Calculated properties

Ga3Y4Ag (space group P4/mmm) was studied in PET-OMat-S (machine-learned potential), where its heat of formation equals -0.5 eV per atom.
AlCuNiSr (space group R3m) was studied in PBEsol, where its heat of formation equals -0.3 eV per atom.
Within PBEsol, Ti3RuCN (space group Amm2) is found to have a heat of formation of -0.8 eV per atom.
TaYO4 (space group I-4m2) was studied in r2SCAN, where its heat of formation equals -3.5 eV per atom. When TaYO4 (M' monoclinic, P2/c) is measured, the formation enthalpy is -2067 kJ/mol (powder, 298 K, oxide melt solution calorimetry with literature oxide enthalpies).
Within r2SCAN, Al2GaCuIr2Ti3 (space group Amm2) is found to have a heat of formation of -0.8 eV per atom.
Al2Rh3Y (space group P6/mmm) was studied in BEEF-vdW, where its heat of formation equals -0.9 eV per atom.
Ca2La2Zn (space group Cmcm) was studied in BLYP (remark: doubtful: it includes the strain energy of another functional's geometry), where its heat of formation equals -0.1 eV per atom.
Within HSE06, Li2SiSSe2 (space group Cmc2_1) is found to have a heat of formation of -1.0 eV per atom.
Within PBEsol, Rb6Cs2Te3Se (space group Fmm2) is found to have a heat of formation of -1.0 eV per atom.
Within rMS-RPBEl, Cd5S2SeTe2 (space group R3m) (remark: doubtful: it includes the strain energy of another functional's geometry) is found to have a heat of formation of -0.5 eV per atom.
Within HSE06, Ni2LaB2C (space group I4/mmm) is found to have a heat of formation of -0.4 eV per atom.
Within HSE06, SrAg2Au2 (space group I4/mmm) (remark: doubtful: it includes the strain energy of another functional's geometry) is found to have a heat of formation of -0.4 eV per atom.